DFT results

compound & symmetry & case & method & remark & mean atomic volume [Å³/atom] & lab value \\
\hline
I$_{2}$Lu$_{2}$Pb & R$\bar{3}$m, #166 & -2.25% isotropic strain within the (0001) plane & BEEF-vdW & - & 36 & - \\
γ-Ge3N4 & Fd-3m & - & r²SCAN & - & 10 & - \\
Ni$_{2}$TaZr$_{3}$ & Fmm2, #42 & - & EAM (force field) & - & 17 & - \\
PtRhVZn & I$\bar{4}$m2, #119 & - & r2SCAN+D3(BJ)-ATM & - & 14 & - \\
NiPt$_{3}$Ta$_{6}$ & Amm2, #38 & -0.75% isotropic strain within the (100) plane & EAM (force field) & - & 17 & - \\
SnTiTe4 & P2/m & at 1.5 GPa & BEEF-vdW & - & 30 & - \\
rocksalt zirconium nitride & - & uniaxial strain ε = +1.2% along [001] & PET-OMat-S (machine-learned potential) & - & 12 & unstrained ZrN (Fm-3m): volume = 11.99 Å³/atom (diffraction) \\
ordered AlSb$_{0.25}$As$_{0.75}$ & P2$_{1}$, #4 & - & r2SCAN+D3(BJ)-ATM & - & 22 & - \\
PbSiGe6 & I-4 & - & PET-OMAD-S (machine-learned potential) & - & 24 & - \\
ordered FrTlI$_{1.5}$Br$_{0.5}$ & Pm, #6 & uniaxial strain ε = +1% along [001] & r²SCAN & - & 50 & - \\
La$_{2}$PdRu & Amm2, #38 & - & HSE06 & - & 24 & - \\
HfZr2Ru3Fe3Si3 & Imm2 & - & r²SCAN & - & 14 & - \\
ordered Mg$_{0.8}$Zn$_{0.2}$S$_{0.4}$Se$_{0.6}$ & Imm2, #44 & - & PET-OMat-S (machine-learned potential) & - & 25 & - \\
AgHg$_{2}$InSe$_{4}$ & I$\bar{4}$2m, #121 & - & PBEsol & - & 28 & - \\
IrNaSSe & R3m, #160 & - & HSE06 & - & 23 & - \\
HfB (hafnium monoboride) & Cmcm, #63 & - & PET-OMAD-S (machine-learned potential) & - & 13 & - \\
GaB3As3Sb & P3m1 & - & MS1 & - & 17 & - \\
FePt$_{2}$Zn & P4/mmm, #123 & - & PET-OMat-S (machine-learned potential) & - & 14 & - \\
ordered ZnS$_{0.2}$Se$_{0.8}$ & R3m, #160 & - & Stillinger-Weber (force field) & - & 22 & - \\
Al$_{3}$Ti$_{2}$W & R$\bar{3}$m, #166 & - & optB86b-vdW & - & 16 & - \\
AuO$_{2}$Rb$_{5}$Te & P4/mmm, #123 & - & r²SCAN & - & 34 & - \\
BaPt2As & I-42d & at 0.5 GPa & PET-OMat-S (machine-learned potential) & - & 28 & - \\
ordered ZnS$_{0.5}$Se$_{0.5}$ & P3m1, #156 & - & PET-OMat-S+D3(BJ) (machine-learned potential) & - & 21 & - \\
CuMo$_{2}$Rh & P4/mmm, #123 & - & PBEsol & - & 14 & - \\
CdCo$_{3}$O$_{4}$ & P$\bar{4}$m2, #115 & - & PBEsol & not the ground state & 12 & - \\
O$_{8}$Pb$_{6}$Si & F$\bar{4}$3m, #216 & - & MACE-MPA-0 (machine-learned potential) & - & 21 & - \\
Cu3Au-type Ir$_{3}$V & - & uniaxial strain ε = -1.5% along [001] & r²SCAN & - & 14 & unstrained Ir3V (Pm-3m): volume = 13.85 Å³/atom (diffraction) \\
γ-nickel orthosilicate & - & - & SevenNet-0 (machine-learned potential) & - & 10 & volume = 9.30 Å³/atom (293 K, diffraction) \\
delta-Al$_{3}$Pd$_{2}$ & - & under 4.5 GPa & PET-OMAD-S (machine-learned potential) & - & 15 & - \\
CoFe & R-3m & - & SevenNet-0 (machine-learned potential) & - & 12 & CoFe (Pm-3m): volume = 11.66 Å³/atom (diffraction) \\
Pd5Sn & C2 & - & AM05 & - & 15 & - \\
Al$_{3}$Bi$_{2}$P & P3m1, #156 & - & LDA & - & 27 & - \\